Sr2TiNbO6 (space group P4/mmm) by DFT-PBE => volume 13 Å³ per atom
Nb6AlIn (space group Pm-3) by TPSS => volume 18 Å³ per atom
Ni6In2BiSb (space group Pmm2) by DFT-PBE => volume 16 Å³ per atom
Pd3PtGe2Si2 (space group Pm) by MACE-MPA-0 (machine-learned potential) => volume 16 Å³ per atom
ZrTiO4 (space group I41/a) by rigid-ion Morse (force field) => volume 11 Å³ per atom
Au by EAM (force field) => volume 17 Å³ per atom [expt.: volume 16.96 Å³/atom (diffraction)]
CoCuAl (space group F-43m) by DFT-PBEsol => volume 14 Å³ per atom
In2AlGaP3As (space group Cm) by MACE-MPA-0 (machine-learned potential) => volume 24 Å³ per atom